BaPbTeSe (R3m) by HSE06 -> computed smallest direct gap 1.993 eV
ordered SnSSe0.5Te0.5, two-dimensional (2D) nanosheet by PBE (remark: doubtful) -> work function 5.03 eV
PtAg3 (Pm-3m) by r²SCAN -> volume 16.7 Å³/atom
TiSeTe, two-dimensional (2D) nanosheet by PBEsol -> mean in-plane Young's modulus of the sheet 20.37 N/m
ordered Hf0.25Zr0.5Ti0.25O2 (P-4m2), P = 16 GPa by GW (G0W0 from PBEsol) -> computed band gap 4.06 eV
CdAl2HfO6 (P-3m1) by GW (G0W0 from PBE) -> computed smallest direct gap 3.332 eV
BiSb (P2/c) by PBE0 -> computed band gap 0.00 eV
TiNbAl2 (Cmmm) by MACE-MPA-0 (machine-learned potential) -> shear modulus (Hill average) 61.01 GPa, Young's modulus (Hill average) 161.5 GPa, Poisson's ratio (Hill average) 0.324, longitudinal speed of sound in a polycrystal 6.907 km/s, transverse speed of sound in a polycrystal 3.526 km/s, elastic Debye temperature 462.2 K
ScBi (Fm-3m), P = 16 GPa by PET-OMat-S (machine-learned potential) -> volume 22.7 Å³/atom
Heusler TiRu2Al (Fm-3m) by PBEsol -> density 8.415 g/cm³, mean distance to the nearest neighbour 2.609 Å, lattice constant a 6.024 Å, mean distance from the Ru site to its 8 nearest neighbours 2.609 Å
NiCuAl4 (P4/mmm) by LDA -> volume 15.0 Å³/atom
cubic HfO2 by PBEsol -> volume 10.5 Å³/atom; vs experiment: volume = 11.15 Å³/atom (diffraction)
Ga3NO3 (P63/m), (0001) plane strained biaxially by -0.5% by PET-OMAD-S (machine-learned potential) -> energy relative to the unstrained cell 0.554 meV/atom, mean in-plane stress, positive in tension -1.333 GPa
CuSe (P63mc) by PBE -> density of states within about 0.2 eV of the Fermi level 0.792 states/eV per atom, mean Fermi velocity 4.296 10⁵ m/s
C14 TiMn2 by BLYP -> density of states within about 0.4 eV of the Fermi level 1.351 states/eV per atom, largest spin moment on one atom 0.008 μB
HfTiO4 (P4/nbm) by PBEsol (remark: doubtful) -> hole mass (harmonic mean over directions) 2.507 m_e
LaCoO3 (R-3c) by PBEsol -> formation energy -2.31 eV/atom; vs experiment: formation enthalpy = -1232 kJ/mol, or -2.554 eV/atom (powder, 298.15 K, acid solution calorimetry)
La2Si2O7 (P21/m) by MACE-MPA-0+D3(BJ) (machine-learned potential) -> lowest optical phonon at the zone centre (negative if imaginary) 55.55 cm⁻¹
beta-Sn3N4 (P63/m) by PBEsol -> lattice constant a 8.831 Å, lattice constant c 3.435 Å, density 5.899 g/cm³, mean distance to the nearest neighbour 2.030 Å, shortest distance from Sn to its first shell of neighbours 2.024 Å, longest distance from Sn to its first shell of neighbours 2.063 Å; vs experiment: Sn3N4 (γ, spinel, Fd-3m): density = 7.42 g/cm³
Fe2CoPd (P4/mmm), shear strain of +1.5% between the [100] and [001] directions by PBEsol -> density of states within about 0.2 eV of the Fermi level 0.971 states/eV per atom, mean Fermi velocity 3.577 10⁵ m/s, spin polarisation near the Fermi level -64.64 %, largest spin moment on one atom 2.709 μB, energy relative to the unstrained cell 1.069 meV/atom, shear stress 1.856 GPa
Co2RuSi (Fm-3m), on the lattice of Co2FeSi by MACE-MPA-0 (machine-learned potential) (remark: without LO-TO splitting) -> highest zone-center phonon frequency 277 cm-1
ZrS2, two-dimensional (2D) nanosheet, ε_biax = -1% in plane by GFN1-xTB (tight binding) (remark: without LO-TO splitting) -> highest zone-center phonon frequency 292 cm-1
L12 TiCo3 (Pm-3m), -3% biaxial strain in the (110) plane, other dimensions held by PBEsol -> density of states within about 0.2 eV of the Fermi level 1.244 states/eV per atom, mean Fermi velocity 2.525 10⁵ m/s, spin polarisation near the Fermi level -8.08 %, largest spin moment on one atom 0.094 μB, mean in-plane stress, positive in tension -14.93 GPa
ordered In0.5Ga0.5P (P3m1), (0001) plane strained biaxially by +1.2% by PET-MAD-S 1.6 (machine-learned potential) (remark: without LO-TO splitting) -> highest zone-center phonon frequency 348 cm-1; vs experiment: unstrained In0.5Ga0.5P (alloy, F-43m): highest zone-centre phonon = 372 cm⁻¹ (infrared transmission)
ordered Hf0.5Zr0.25Ti0.25O2 (P-42m), (001)-plane biaxial strain: -1.5%, cell clamped out of plane by LDA -> mean in-plane stress, positive in tension -9.874 GPa
VNbO2Se2 (Cmmm) by PBE -> density of states within about 0.4 eV of the Fermi level 0.578 states/eV per atom, largest spin moment on one atom 1.377 μB
ordered Ge0.5Si0.5O2 (Cmmm) by PBEsol (remark: without LO-TO splitting) -> highest zone-center phonon frequency 872 cm-1
GaBSb2 (R3m) by SevenNet-0 (machine-learned potential) -> volume 22.9 Å³/atom
ordered BiAsSe1.5Te1.5 (Cm) by PBE+D3(BJ) -> density 7.010 g/cm³, mean distance to the nearest neighbour 2.708 Å, lattice constant a 14.78 Å, lattice constant b 4.016 Å, lattice constant c 9.512 Å, β of the conventional cell 94.64 °
zinc blende InN by PBE+D3(BJ) -> volume 16.0 Å³/atom; vs experiment: InN (P63mc): volume = 15.39 Å³/atom (diffraction)
ordered Ta0.5Nb0.5W (F-43m) by rev-vdW-DF2 -> formation energy -0.07 eV/atom
In2GaAs2Sb (P-3m1) by PBE -> volume 24.0 Å³/atom